crystal  space group  system  theory  remark  result  experiment
Ta3Nb3Pt2  R32  -  TM  doubtful: the average over energy may be far from the value at the Fermi level itself, and can even change the other way  mean density of states in a window of roughly ±0.2 eV centred on E_F 1.181 states/eV per atom  -
VSeTe  C2/m  -  PBEsol+SOC  -  mean density of states in a window of roughly ±0.2 eV centred on E_F 0.681 states/eV per atom; largest atomic spin magnetic moment 0.789 μ_B; maximum absolute local orbital moment 0.003 μ_B  -
LaRu2In2B  P4/mmm  -  SCAN  -  mean density of states in a window of roughly ±0.2 eV centred on E_F 0.304 states/eV per atom  -
Fe3Ga  Immm  uniaxially strained by +1% along [010]  SCAN  -  mean density of states in a window of roughly ±0.2 eV centred on E_F 0.483 states/eV per atom; average band velocity magnitude at E_F 4.618 10⁵ m/s; spin polarisation of the electronic states near the Fermi level -32.49 %; largest atomic spin magnetic moment 2.636 μ_B  unstrained Fe3Ga (Fm-3m): ordered moment = 2.18 μB (for Fe, 298 K, site D)
Y3Ni2Cu  P4/mmm  -  TASK  -  mean density of states in a window of roughly ±0.2 eV centred on E_F 0.608 states/eV per atom  -
DyIrSi3  I4mm  -  PBEsol+SOC  -  mean density of states in a window of roughly ±0.2 eV centred on E_F 1.545 states/eV per atom; largest atomic spin magnetic moment 4.500 μ_B; maximum absolute local orbital moment 2.847 μ_B  ordered moment = 8.7 μB (for Dy, average moment, incommensurate modulated structure, 161Dy Mossbauer)
Ta2NbTiN4  Pmm2  in the unit cell of Ta2NbVN4  HSE06  -  mean density of states in a window of roughly ±0.2 eV centred on E_F 0.355 states/eV per atom  -
W2Co3Cu  R-3m  -  PBEsol+SOC  -  mean density of states in a window of roughly ±0.2 eV centred on E_F 1.356 states/eV per atom; largest atomic spin magnetic moment 0.374 μ_B; maximum absolute local orbital moment 0.024 μ_B  -
TiPt6Pd  P4/mmm  -  rMS-RPBEl  -  mean density of states in a window of roughly ±0.2 eV centred on E_F 0.890 states/eV per atom  -
NbMo2C2  R-3m  -  PBEsol  -  mean density of states in a window of roughly ±0.2 eV centred on E_F 0.508 states/eV per atom; Voigt–Reuss–Hill shear modulus 133.3 GPa; Hill Young's modulus E_H 347.6 GPa; elastic modulus C11 531.2 GPa; elastic modulus C12 160.4 GPa; elastic modulus C13 199.9 GPa  -
PtNi2  Cmcm  -  r2SCAN  -  mean density of states in a window of roughly ±0.2 eV centred on E_F 1.112 states/eV per atom; spin polarisation of the electronic states near the Fermi level -76.59 %; largest atomic spin magnetic moment 0.885 μ_B  -
indium monoantimonide (InSb)  I4/m  -  LDA  -  mean density of states in a window of roughly ±0.2 eV centred on E_F 0.494 states/eV per atom  -
In5Zn  Cmmm  -  BEEF-vdW  -  mean density of states in a window of roughly ±0.2 eV centred on E_F 0.495 states/eV per atom  -
MgTi5  P-6m2  -  PBEsol  -  mean density of states in a window of roughly ±0.2 eV centred on E_F 1.023 states/eV per atom; isotropically averaged Drude plasma energy 3.030 eV; in-plane Drude plasma frequency 3.558 eV; ħω_p,c 1.493 eV; orientation-averaged ρλ product 15.69 10⁻¹⁶ Ω m²; basal-plane resistivity scaling figure of merit (ρ_0λ) 11.61 10⁻¹⁶ Ω m²  -
V4Ta  R-3m  -  vdW-DF-cx  -  mean density of states in a window of roughly ±0.2 eV centred on E_F 1.654 states/eV per atom  -
Al5N2P2As  R3m  -3% strain along [1-100], no Poisson relaxation  LDA  -  mean density of states in a window of roughly ±0.2 eV centred on E_F 0.075 states/eV per atom  -
Hf3VN4  Pmm2  -  PBEsol  -  mean density of states in a window of roughly ±0.2 eV centred on E_F 0.452 states/eV per atom; Voigt–Reuss–Hill shear modulus 151.9 GPa; Hill Young's modulus E_H 386.2 GPa; ν_H 0.271; isotropic aggregate V_P 6.236 km s⁻¹; transverse acoustic velocity v_T in polycrystalline form 3.494 km s⁻¹  -
La2PdSi3  Pmm2  -  HSE06  -  mean density of states in a window of roughly ±0.2 eV centred on E_F 0.262 states/eV per atom; Voigt–Reuss–Hill shear modulus 56.55 GPa; Hill Young's modulus E_H 141.7 GPa; ν_H 0.252; isotropic aggregate V_P 5.358 km s⁻¹; transverse acoustic velocity v_T in polycrystalline form 3.084 km s⁻¹  -
Nb3Mo5  P4mm  -  PBEsol  doubtful  mean density of states in a window of roughly ±0.2 eV centred on E_F 0.534 states/eV per atom  -
WNi4  I4/mmm  -  PBEsol  -  mean density of states in a window of roughly ±0.2 eV centred on E_F 1.554 states/eV per atom; spin polarisation of the electronic states near the Fermi level -48.36 %; Voigt–Reuss–Hill shear modulus 95.74 GPa; Hill Young's modulus E_H 253.7 GPa; elastic modulus C11 376.6 GPa; elastic modulus C12 157.0 GPa  WNi4 (alloy, Fm-3m): Young's modulus = 253 GPa (film, nanoindentation)
HfNbMo2N4  P2/m  -  rMS-RPBEl  -  mean density of states in a window of roughly ±0.2 eV centred on E_F 0.402 states/eV per atom  -
Ta2Zr2VN5  P-6m2  in the unit cell of Ta2Nb2VN5  HSE06  -  mean density of states in a window of roughly ±0.2 eV centred on E_F 0.294 states/eV per atom  -
Mg2Ge3  Pnnm  -  TPSS  -  mean density of states in a window of roughly ±0.2 eV centred on E_F 0.344 states/eV per atom  -
ZrTiCu  P4/mmm  -  HSE06  -  mean density of states in a window of roughly ±0.2 eV centred on E_F 0.386 states/eV per atom; Voigt–Reuss–Hill shear modulus 56.71 GPa; Hill Young's modulus E_H 146.7 GPa; elastic modulus C11 200.2 GPa; elastic modulus C12 59.84 GPa; elastic modulus C13 95.87 GPa  -